{"compound": "CoPt2Cu3", "space_group": "Pmmm", "system": "+0.5% biaxial strain in the (001) plane", "method": "PBEsol+DMFT", "theoretical band gap [eV]": 0.00}
{"compound": "C₂H₁₂F₆N₂Si", "space_group": "C2/c", "system": "at 3 GPa", "method": "evGW0@r²SCAN", "theoretical band gap [eV]": 11.81}
{"compound": "IrCr₂SbO₈", "space_group": "Cmmm", "system": "+0.75% uniaxial strain along [001]", "method": "DFT-PBEsol", "theoretical band gap [eV]": 0.00}
{"compound": "pyrite-type PtP2", "space_group": "Pa-3", "method": "DFT (r2SCAN)", "theoretical band gap [eV]": 1.32}
{"compound": "Ru2Co2Ni", "space_group": "I4mm", "method": "PBEsol+DMFT", "theoretical band gap [eV]": 0.00}
{"compound": "C₁₂H₁₄N₄O₆Zn", "space_group": "P1̄", "method": "SG4", "theoretical band gap [eV]": 2.32}
{"compound": "Au₂Cu₃NiGa₂ intermetallic", "space_group": "Amm2", "method": "hybrid DFT (HSE06)", "theoretical band gap [eV]": 0.00}
{"compound": "γ-SeO₂", "system": "-1% biaxial strain in the (001) plane", "method": "HSE06+D3(BJ)", "theoretical band gap [eV]": 5.16}
{"compound": "HfMo3Se2Te6", "space_group": "P3m1", "system": "+2.4% uniaxial strain along [0001]", "method": "HSE12", "theoretical band gap [eV]": 0.00}
{"compound": "PtMo₂Se₂Te₄", "space_group": "P6̄m2", "system": "-2% biaxial strain in the (0001) plane", "method": "hybrid DFT (HSE06)", "theoretical band gap [eV]": 0.00}
{"compound": "Cu₂Al₅ intermetallic", "space_group": "I4/mmm", "method": "DFT-PBEsol", "theoretical band gap [eV]": 0.00}
{"compound": "Hf₄InSn intermetallic", "space_group": "Cmmm", "method": "hybrid DFT (HSE06)", "theoretical band gap [eV]": 0.00}
{"compound": "lanthanum nickel antimonide (LaNi₄Sb₂)", "space_group": "R3̄m", "method": "hybrid DFT (HSE06)", "theoretical band gap [eV]": 0.00}
{"compound": "α-Zn₃P₂", "space_group": "P4₂/nmc", "system": "-1% biaxial strain in the (001) plane", "observed": "unstrained Zn3P2 (tetragonal, P42/nmc): band gap = 1.5 eV (direct)", "method": "revPBE0", "theoretical band gap [eV]": 1.83}
{"compound": "C₁₄H₁₂O₈S₄", "space_group": "P1̄", "system": "+2% biaxial strain in the (001) plane", "method": "PBEsol+D3(BJ)", "theoretical band gap [eV]": 1.00}
{"compound": "Co₂Ru₂GeSi", "space_group": "P4mm", "system": "on the lattice of Co2Ni2GeSi", "method": "TM", "theoretical band gap [eV]": 0.00}
{"compound": "Nb₃VCr₂Co₂ intermetallic", "space_group": "Cmcm", "method": "HSE12s", "theoretical band gap [eV]": 0.00}
{"compound": "ScPd₂Ga₄ intermetallic", "space_group": "R3̄m", "method": "hybrid DFT (HSE06)", "theoretical band gap [eV]": 0.00}
{"compound": "Cs₂NaNF₆", "space_group": "Fm3̄m", "system": "at 3 GPa", "method": "DD-PBE0", "theoretical band gap [eV]": 5.89}
{"compound": "iridium germanide (Ir₃Ge)", "space_group": "Fm3̄m", "method": "WC", "theoretical band gap [eV]": 0.00}
{"compound": "Pd2AuAgSn4", "space_group": "P-3m1", "system": "+1% uniaxial strain along [0001]", "method": "HSE12", "theoretical band gap [eV]": 0.00}
{"compound": "barium zirconium oxide (BaZrO₃)", "space_group": "I4/mcm", "observed": "BaZrO3 (cubic perovskite, Pm-3m): band gap = 4.8 eV (powder, UV-visible spectroscopy)", "method": "DD-r²SCANH", "theoretical band gap [eV]": 5.55}
{"compound": "Pd8CuAuIn6", "space_group": "I4/mmm", "method": "GAM", "theoretical band gap [eV]": 0.00}
{"compound": "potassium sodium manganese hydride (KNaMnH₆)", "space_group": "P4₂/mmc", "method": "PBEsol+DMFT", "theoretical band gap [eV]": 2.37}